DFT results

PBEsol predicts that monoclinic Pd5NiCo2 (P2/m, No. 10) has a density of states within about 0.4 eV of the Fermi level of 1.256 states/eV per atom, a spin polarisation near the Fermi level of -55.05 %, a largest spin moment on one atom of 1.962 μB and an energy of mixing from CoNi3 and CoPd3 in the R-3m structure of 33.30 meV/atom. LDA predicts that the (100) surface of LiAs (P21/c) (10.2 Å film) has a surface energy of 0.34 J/m². LDA gives Lu on the Sc site in AlB2-type scandium diboride (1/18 substitution) a density of states within about 0.4 eV of the Fermi level of 0.307 states/eV per atom. PBEsol predicts that orthorhombic Ag3KCl6 (Cmmm, No. 65) has a density of states within about 0.4 eV of the Fermi level of 0.362 states/eV per atom. BLYP gives a (010)-oriented orthorhombic InTi4 surface (Immm, No. 71) (7.8-Å-thick slab) a work function of 3.45 eV. PBEsol predicts that a (11-20)-oriented rhombohedral Zn3HgS3Se surface (R3m, No. 160) (9.8-Å-thick slab) has a surface energy of 0.36 J/m². SevenNet-0 (machine-learned potential) predicts that monoclinic AlInBSb3 (Cm, No. 8) has a formation energy of 0.19 eV per atom. MACE-MPA-0 (machine-learned potential) predicts that tetragonal WNi2Fe (P4/mmm, No. 123) (remark: doubtful: the cell and its end members may not have kept one structure) has an energy of mixing from Fe3W and Ni3W in the Pm-3m structure of -91.82 meV/atom. Experimentally, Ag2MoO4 (Fd-3m) has a volume of 14.45 Å³/atom (298 K, diffraction). PBEsol predicts that beta-silver orthomolybdate has a volume of 14.0 Å³ per atom. HSEsol predicts that a (110)-oriented cubic InPdPtY surface (F-43m, No. 216) (7.1-Å-thick slab) (remark: doubtful: it includes the strain energy of another functional's geometry) has a surface energy of 1.23 J/m². WC gives a (10-10)-oriented hexagonal Au6SrBa2 surface (P6/mmm, No. 191) (21.4-Å-thick slab) (remark: doubtful: it includes the strain energy of another functional's geometry) a surface energy of 0.75 J/m². r2SCAN+D3(BJ) predicts that AgCoCl3 (Cmc21) (remark: not the ground state) has a magnetic moment of 0.60 μB per atom. AM05 predicts that In substituting for Pb in PbTi3O7 (P21/m) (1 in 4) (remark: doubtful: it includes the strain energy of another functional's geometry) has a substitution energy of 0.86 eV. PBEsol predicts that a (100)-oriented tetragonal SnHf8 surface (I4/mmm, No. 139) (18.9-Å-thick slab) has a mean distance to the nearest neighbour of 3.046 Å, a distance between the film's outermost nuclei of 17.11 Å and a shortest distance between two atoms of 2.962 Å. r²SCAN gives a (010)-oriented orthorhombic Ba3SiI2 surface (Fddd, No. 70) (10.4-Å-thick slab) a surface energy of 0.29 J/m². HSE06 gives a thin (100)-oriented layer of AgAuPd (~9 Å thick, indexed on the ordered crystal's axes, outermost Ag replaced by Cd) a density of states within about 0.2 eV of the Fermi level of 0.276 states/eV per atom. PBEsol gives a neutral Pt-on-Fe antisite in Fe2CoPt9 (P4/mmm) (48-atom cell, from the pure elements) (remark: not the ground state) a formation energy of 0.46 eV. PBEsol+DMFT gives Al on the Co site (next to 6 Co and 6 Fe) in rhombohedral PtCo5Fe2 (R3m, No. 160) (with 20% aluminum) a largest lasting moment of a d shell in the paramagnet of 1.263 μB and a largest instantaneous moment of a d shell of 2.123 μB. PBEsol predicts that a neutral Ge-on-Sc antisite (site 3 of 3) in triclinic Sc5GeSe5 (P-1, No. 2) (supercell of 33 atoms) (remark: doubtful: it relaxed to a cell whose proportions differ from the given one's by over 8%) has a density of states within about 0.4 eV of the Fermi level of 0.200 states/eV per atom. HISS predicts that a (010)-oriented orthorhombic ordered Cs0.5K0.5C surface (Pnma, No. 62) (11.7-Å-thick slab) (remark: doubtful: it includes the strain energy of another functional's geometry) has a surface energy of 0.26 J/m². HISS predicts that a (100)-oriented orthorhombic SnAg2RaSe4 surface (I222, No. 23) (10.5-Å-thick slab) (remark: doubtful: the cells may differ in a second way, such as a distortion that only some of them made, so their differences needn't come from the stated change) has an electron affinity of 4.13 eV. PBEsol predicts that a neutral O vacancy defect (site 2 of 2) in rhombohedral SnMnY2O6 (R3, No. 146) (supercell of 40 atoms) has a computed widest gap near the Fermi level of 0.811 eV and a computed gap between filled and empty levels of 0.811 eV. PBEsol+SOC gives a neutral O vacancy defect (10-fold site) in rhombohedral PuCaO4 (R-3m, No. 166) (supercell of 24 atoms) (remark: doubtful) a density of states within about 0.4 eV of the Fermi level of 0.598 states/eV per atom. HSE06 predicts that a thin (100)-oriented layer of Al2GaV5 (t_film ≈ 9 Å, surface ∥ parent {110}_tet) has a computed band gap of 0.00 eV. PBEsol+DMFT gives the (010) surface of Nb2WRuO8 (Cmmm) (6.9 Å film) a computed band gap of 0.00 eV. v2-sregTM gives a (10-11)-oriented rhombohedral Pt3Ru2 surface (R-3m, No. 166) (9.4-Å-thick slab) a density of states within about 0.2 eV of the Fermi level of 1.325 states/eV per atom. r²SCAN predicts that the (10-10) surface of HfRuGa (P-62m) (18.2 Å film) has a density of states within about 0.2 eV of the Fermi level of 0.457 states/eV per atom. r²SCAN predicts that a (10-10)-oriented rhombohedral ScLa2 surface (R32, No. 155) (5.3-Å-thick slab) has a surface energy of 0.85 J/m². HSE06 predicts that a neutral Zn-on-Be antisite in orthorhombic ZnBeSe2 (Pmc21, No. 26) (supercell of 32 atoms) has a computed widest gap near the Fermi level of 3.385 eV and a computed gap between filled and empty levels of 3.385 eV. HISS gives Ta8Au (I4/mmm) a computed band gap of 0.00 eV. r2SCAN+D3(BJ)-ATM predicts that a (010)-oriented orthorhombic Pt2YLa surface (Amm2, No. 38) (5.7-Å-thick slab) has a work function of 3.32 eV. LDA gives a neutral I-on-Au antisite in rhombohedral AuBa2O2I (R-3m, No. 166) (relative to the pure elements, supercell of 24 atoms) (remark: doubtful: it includes the strain energy of another functional's geometry) a formation energy of -1.19 eV.